Compound  Symmetry  System  Theory  Remark  Bulk modulus B0 [GPa]  lab value
ilmenite magnesium titanate  -  -  vdW-DF-cx, under hydrostatic pressure  -  167  bulk modulus = 161 GPa (single crystal, high-pressure single-crystal X-ray diffraction)
CaGeO3 perovskite  Pnma  -  HSE06+D3  -  213  bulk modulus = 194 GPa (orthorhombic perovskite, single crystal, high-pressure single-crystal X-ray diffraction)
3C-silicon carbide  F-43m  -  revPBE+D3  -  225  bulk modulus = 224 GPa (β (cubic))
dimorphite (As4S3)  Pnma  -  OFR2, Reuss's bound, as under hydrostatic pressure  -  10  bulk modulus = 17 GPa (β, 298 K, isothermal)
LiSrAlF6  P-31c  -  r2SCANh  -  67  -
orthorhombic barium manganese fluoride (BaMnF4)  Cmc21  -  r2SCAN+U, Reuss's bound at 300 K  -  52  -
hP12-WB2  P63/mmc  -  HSE06  -  349  bulk modulus = 349 GPa (powder, ultrasonic)
braunite (Mn7SiO12)  -  -  r2SCAN  -  188  -
scheelite calcium tungstate  -  -  PBEsol, Reuss's bound at 300 K, on the crystal relaxed again in that  -  76  bulk modulus = 77.28 GPa (tetragonal, 295 K, Hill average of measured adiabatic single-crystal elastic constants)
C15 ZrMo2  Fd-3m  -  PBE+D3  -  200  bulk modulus = 200.4 GPa (C15, sample with 5% Mo second phase, 0.7% porosity, ultrasonic velocities)
tetragonal EuIrGe3  I4mm  -  r2SCAN+rVV10  -  107  bulk modulus = 101.4 GPa (powder, synchrotron XRD in neon)
cubic potassium manganese fluoride  -  -  PBE  -  59  bulk modulus = 64 GPa (cubic perovskite, 298 K, Murnaghan equation of state fit, X-ray diffraction under pressure)
double hexagonal close-packed lanthanum  -  -  revPBE+D3  -  26  bulk modulus = 27.9 GPa (dhcp, 300 K)
orthorhombic cesium lead bromide  -  -  r2SCAN  -  19  bulk modulus = 15.5 GPa
galenobismutite (PbBi2S4)  -  -  BLYP  it relaxed far from the starting structure  20  bulk modulus = 51 GPa (galenobismutite, single crystal, third-order Birch-Murnaghan fit to 20.9 GPa, X-ray diffraction under pressure)
AlB2-type TaB2  P6/mmm  on the r2SCAN structure  RPA  -  310  bulk modulus = 336.3 GPa (AlB2-type hexagonal, powder, equation of state from high-pressure X-ray diffraction)
KNbO3  Pm-3m  -  BLYP  -  166  KNbO3 (Amm2): bulk modulus = 142 GPa (high-pressure X-ray diffraction)
inverse spinel magnesium ferrite  Imma  -  r2SCAN  -  183  MgFe2O4 (spinel, Fd-3m): bulk modulus = 170.5 GPa (300 K, powder XRD equation of state)
orthorhombic potassium cyanide (KCN)  Pmmn  -  rVV10, Reuss's bound, as under hydrostatic pressure  -  19  KCN (cubic, Fm-3m): bulk modulus = 14.3 GPa (single crystal, 298 K, derived from single-crystal elastic constants)
xenotime holmium phosphate  -  -  MS2  -  154  bulk modulus = 152 GPa (zircon, single crystal, 300 K, high-pressure single-crystal XRD)
LaFe4Sb12  Im-3  -  r2SCAN+rVV10  -  79  bulk modulus = 89 GPa (skutterudite, 298 K, 99% dense)
orthorhombic barium magnesium fluoride (BaMgF4)  Cmc21  -  LDA  -  66  bulk modulus = 60.65 GPa (orthorhombic, 293 K, adiabatic, Hill average of measured single-crystal constants, ultrasonic pulse)
dolomite CaMg(CO3)2  R-3  -  r2SCAN, Reuss's bound, as under hydrostatic pressure  -  95  bulk modulus = 94.9 GPa (dolomite, isotropic polycrystal average)
monoclinic lithium azide (LiN3)  C2/m  -  r2SCAN+rVV10, Reuss's bound, as under hydrostatic pressure  -  39  bulk modulus = 19.1 GPa (equation of state)
NdPO4  P21/c  -  vdW-DF3-opt2  -  124  bulk modulus = 127 GPa (polycrystal)
B1 lead selenide  -  -  OFR2  -  55  bulk modulus = 48.5 GPa
kagome CsTi3Bi5  -  -  optB88-vdW, Reuss's bound, as under hydrostatic pressure  -  23  -
B1 yttrium monosulfide  -  -  PET-MAD, Reuss's bound at 300 K, on a structure that the potential relaxed and DFT didn't  -  89  bulk modulus = 96.95 GPa (single crystal, from ultrasonic single-crystal elastic constants)
zinc blende boron nitride  -  -  HSE06  -  404  bulk modulus = 400 GPa (zinc blende, 300 K)
scheelite-type lead tungstate  -  -  PET-OMat, Reuss's bound at 300 K, on a structure that the potential relaxed and DFT didn't  -  61  bulk modulus = 64 GPa (scheelite, 298 K, isothermal, K' fixed at 4, high-pressure X-ray diffraction)
monoclinic copper germanium sulfide  -  -  r2SCAN  -  82  -
ThO2  Fm-3m  -  vdW-DF-cx  -  201  bulk modulus = 193 GPa (fluorite)